Calculated properties

Formula  Symmetry  measured  Method  Result
type-I clathrate Au3Ba4Ge20  -  a = 10.799 Å (diffraction)  LAK  a 11.042 Å
K2PdSe10  Pbam  -  BEEF-vdW  atomic volume 32.3 Å^3/atom
AlB2-type tantalum diboride  P6/mmm  -  vdW-DF-cx  C33 456 GPa; C44 219 GPa; C66 231 GPa
tetragonal Au2Ho  I4/mmm  a = 3.677, c = 8.94 Å (diffraction)  r²SCAN0  a 3.686 Å; lattice parameter c 8.944 Å